First-principles data

Calculations on rock-salt strontium sulphide with PET-OMAD-S (machine-learned potential) yield an atomic volume of 26.6 Å^3/atom. In experiments on it, the volume is 27.14 Å³/atom (diffraction).
Calculations on kotulskite (palladium monotelluride) (P63/mmc) (under biaxial strain of +0.75% in the (0001) plane) with MACE-MPA-0 (machine-learned potential) yield an atomic volume of 22.5 Å^3/atom. When unstrained PdTe (P63/mmc) is measured, the volume is 21.17 Å³/atom (diffraction).